Calculated properties

When BaAs2O6 (C2/c) (-1.5% uniaxial strain along [001]) is calculated with HSE06 hybrid DFT, the calculated smallest direct gap is 5.093 eV, the energy relative to the unstrained cell is 1.548 meV/atom and the uniaxial stress, positive in tension is -2.196 GPa.

We ran PBE0-1/3 on C28H10F8Te4 (P21/c) and found that its calculated smallest direct gap is 3.022 eV.

When Mg3 Pb2 S4 Se2 Zn1 (P1, triclinic) is calculated with GW (G0W0@r²SCAN), the calculated smallest direct gap is 2.952 eV.

We ran HSE06 hybrid DFT on Al3 Ga1 In1 Sb5 (Cm, monoclinic) ((001) biaxial strain, ε = +1.6%) and found that its calculated smallest direct gap is 1.167 eV.

We ran PBE0 on In2GaAlP4 (R3m) (+0.8% biaxial strain in the (0001) plane) and found that its calculated smallest direct gap is 2.320 eV.

When Ca3 Hf1 O7 Zr1 (I4mm, tetragonal) (using the Ca3HfTiO7 cell parameters) is calculated with GW (G0W0@HSE06), the calculated smallest direct gap is 5.933 eV.

When α-N (Pa-3, cubic) (-3.6% axial strain in the [110] direction) is calculated with HSE06+D3(BJ), the calculated smallest direct gap is 9.369 eV. Experimentally, N2 (Pa-3) has an optical gap of 8.5 eV (film, 6 K, VUV absorption).

We ran r²SCAN+D3(BJ) on C2H8NO2P (P21/c) and found that its calculated smallest direct gap is 6.070 eV.